Task: estimate the GGA-PBE result for Pd.
Answer: volume per atom 15.3 A^3/atom
As measured, it has a volume of 14.75 Å³/atom (diffraction).

Q: What does vdW-DF-C09 give for CdHgZn2Te4 in R3m?
A: The hole effective mass (harmonic mean over directions) is 0.112 m_0.

Q: What does MACE-MPA-0 (machine-learned potential) give for LiLuO2 in #166?
A: The formation energy per atom is -3.11 eV per atom.

Q: What does GGA-PBEsol give for InAlAsSb in #25?
A: The electronic DOS in a window of about ±0.2 eV centered on the Fermi energy is 0.399 states/eV per atom.

Q: What does GGA-PBE give for Ga4AlP5 in Cm (-1% biaxial strain in the (001) plane)?
A: The computed Eg^dir is 1.899 eV.

Q: What does RPBE give for Cu6GaBi in #187 (+1% biaxial strain in the (0001) plane)?
A: The computed VBM–CBM gap is 0.00 eV.

Q: What does GGA-PBEsol give for MoPAs in #8 (+2.4% uniaxial strain along [100])?
A: The electronic DOS in a window of about ±0.2 eV centered on the Fermi energy is 0.309 states/eV per atom, the ΔE vs. the undeformed cell is 8.776 meV/atom and the σ_uniaxial (tensile > 0) is 7.397 GPa.

Task: estimate the PBE+D3(BJ) result for Zr2S3Se in #156.
Answer: volume per atom 22.3 A^3/atom

Task: estimate the SevenNet-l3i5 (machine-learned potential) result for Ba2TiMnO6 in Fm-3m (remark: not the ground state).
Answer: Hill-averaged shear modulus GH 90.63 GPa, Young's modulus (Voigt–Reuss–Hill average) 225.5 GPa, elastic stiffness constant C11 242.9 GPa, elastic stiffness constant C12 98.93 GPa, elastic stiffness constant C44 105.7 GPa and Hill-averaged Poisson ratio 0.244

Q: What does GGA-PBEsol give for Zr2AuCuSi4 in #115?
A: The cell parameter a is 3.726 angstrom, the c-axis length is 9.140 angstrom, the D_calc is 7.268 g cm⁻³ and the ⟨dNN⟩ is 2.612 angstrom.

Task: estimate the revTPSS result for Li8PbO6 in #148 (remark: doubtful: it includes the strain energy of another functional's geometry).
Answer: formation energy per atom -1.74 eV per atom

Task: estimate the revPBE+D3(BJ) result for RbCuO in I4/mmm (started as I4/mmm).
Answer: volume per atom 21.4 A^3/atom
In the lab, RbCuO (I4/mmm) shows a volume of 22.04 Å³/atom (diffraction).

Task: estimate the rev-vdW-DF2 result for ZrWSe4 in #10.
Answer: formation energy per atom -0.78 eV per atom

Task: estimate the rVV10 result for LaIr3Si2 in #191 (remark: doubtful).
Answer: electronic DOS in a window of about ±0.2 eV centered on the Fermi energy 0.316 states/eV per atom

Task: estimate the GGA-PBEsol result for PtNiTe2 in R3m (-0.8% biaxial strain in the (0001) plane).
Answer: volume per atom 20.6 A^3/atom

Task: estimate the PBE+D3 result for LiCuS in #194 (+2% biaxial strain in the (0001) plane).
Answer: hole effective mass (harmonic mean over directions) 0.288 m_0, ΔE vs. the undeformed cell 8.740 meV/atom and ⟨σ∥⟩ (tension positive) 4.607 GPa